First-principles data

PBEsol+DMFT run on hexagonal MoReSe4 (space group P-6m2, no. 187) finished: largest local d moment surviving at long times in the paramagnet = 0.000 μB, largest instantaneous d-shell magnetic moment = 1.761 μB, m*/m_band = 1.008
DFT-PBEsol run on tetragonal FeGa4Al (space group I4/mcm, no. 140), +2% uniaxial strain parallel to [110] finished: unit cell dimension a = 6.253 Å, cell length c = 9.455 Å, density = 6.501 g/cc, mean nearest-neighbour (NN) spacing = 2.495 Å, distance from aluminum to the closest atom in its first coordination shell = 2.364 Å, d_max from Al to its first coordination shell = 2.364 Å
DFT-PBEsol run on VMn2Ge (space group P4/mmm), -2.4% biaxial strain in the (100) plane finished: volume = 11.3 Å3/atom
DFT-PBEsol run on SrPdSi2 (space group Cmcm) finished: theoretical band gap = 0.00 eV
DFT-PBEsol run on orthorhombic Ni2Si finished: volume = 10.6 Å3/atom; vs experiment: volume = 10.92 Å³/atom (diffraction)
HISS run on tetragonal CuFeBi (space group P4/nmm, no. 129), +0.8% uniaxial strain parallel to [001] finished: theoretical band gap = 0.00 eV
vdW-DF-C09 run on monoclinic Co3Sn4 (space group C2/m, no. 12), NM calculation finished: theoretical band gap = 0.00 eV
SCAN run on cubic K2CaPbI6 (space group Fm-3m, no. 225) finished: strong-absorption onset (α = 10 μm⁻¹) = 3.606 eV, optical reflectivity at a wavelength of 589 nm = 12.78 %, refractive index n (λ = 589 nm) = 2.113, extinction coefficient at 589 nm = 0.000, refractive index n (λ = 193 nm) = 1.950, extinction coefficient at 193 nm = 0.974
DFT-PBEsol run on monoclinic Ge2Si7C3 (space group Cm, no. 8) finished: volume = 15.0 Å3/atom
PET-OMAD-S (machine-learned potential) run on rhombohedral Pt3PdS8 (space group R-3m, no. 166) (remark: doubtful: it includes the strain energy of another functional's geometry) finished: formation energy per atom = -0.37 eV per atom
DFT-PBEsol run on tetragonal PdAg4Zn4 (space group I4/mmm, no. 139) finished: volume = 15.1 Å3/atom
OFR2 run on rhombohedral CaRhCl6 (space group R-3, no. 148) finished: density of states N(E) averaged over approximately E_F ± 0.2 eV = 0.828 states/eV per atom
PET-OMAD-S (machine-learned potential) run on tetragonal Al4P3Bi (space group I-42m, no. 121) finished: lowest Γ-point phonon frequency excluding acoustic modes (imaginary reported as negative) = 78.79 cm⁻¹
SOGGA run on rhombohedral HgCd3S3Te (space group R3m, no. 160) finished: elastic tensor component C44 = 12.18 GPa, VRH Poisson's ratio = 0.380, speed of sound (longitudinal, polycrystalline) = 3.569 km s⁻¹, transverse sound velocity v_t of the polycrystalline aggregate = 1.572 km s⁻¹, elastic Debye temperature θ_D = 176.6 K
DFT-PBEsol run on tetragonal ZrWGe (space group P4/nmm, no. 129) finished: formation energy per atom = -0.49 eV per atom
optPBE-vdW run on tetragonal MgTaIr2 (space group P4/mmm, no. 123) finished: volume = 16.1 Å3/atom
DFT-HSE06 run on cubic Ag2HfSO6 (space group Fm-3m, no. 225), under 5 GPa finished: volume = 10.1 Å3/atom
DD-RSH-CAM run on α-TeO2 (space group P41212), +3% biaxial strain in the (001) plane finished: strong-absorption onset (α = 10 μm⁻¹) = 5.059 eV, optical reflectivity at a wavelength of 589 nm = 13.30 %, refractive index n (λ = 589 nm) = 2.148, extinction coefficient at 589 nm = 0.000, refractive index n (λ = 193 nm) = 2.669, extinction coefficient at 193 nm = 1.250; vs experiment: unstrained TeO2 (P41212): refractive index = 2.26 (at 633 nm)
DFT-HSE06 run on orthorhombic CaInI3 (space group Cmcm, no. 63) (remark: doubtful: it includes the strain energy of another functional's geometry) finished: formation energy per atom = -1.34 eV per atom
DFT-r2SCAN run on monoclinic KAuCdS2 (space group P2/c, no. 13), +0.5% uniaxial strain parallel to [100] finished: CBM effective mass = 0.43 m_e
DFT-PBEsol run on Y2ZnSb4 (space group P-4m2) finished: formation energy per atom = -0.71 eV per atom
PET-OMAD-S (machine-learned potential) run on tetragonal TaRuCo2 (space group P4/mmm, no. 123), uniaxial ε_[100] = +2.4%, ε_⊥ = 0 (remark: without LO-TO splitting) finished: ω_max(Γ) = 235 cm⁻¹
optPBE-vdW run on rhombohedral PdRuF6 (space group R-3, no. 148) (remark: doubtful: a missing or small moment may come from starting with too little spin, or none) finished: density of states N(E) averaged over approximately E_F ± 0.4 eV = 0.787 states/eV per atom, spin polarization near E_F = -11.37 %, maximum local spin moment = 0.940 μB
PET-OMAD-S (machine-learned potential) run on LaNa3Se3 (space group R-3) finished: bulk modulus K = 29 GPa